Computed values

With r²SCAN+U, we obtain for Fe2Mn3F12 [P622, no. 177] a mass density of 2.71 g/cm³ and an E_hull (compound itself excluded from the hull) of 106 meV atom⁻¹.
With r2SCAN, we obtain for bismuth chromite [C2/c, no. 15] a volume per atom of 12 A^3/atom. Measurements on it find a volume of 11.77 Å³/atom (50 K, diffraction).
Calculations on Fe4Ac3LaO12 [Pmc21, no. 26] with r²SCAN linear response, mean field yield a Néel temperature in the mean-field approximation (linear response) of 948 K.
With r2SCAN, we obtain for MnEuB4 [Cmmm, no. 65] a shear elastic modulus of 166 GPa and an elastic modulus of 370 GPa.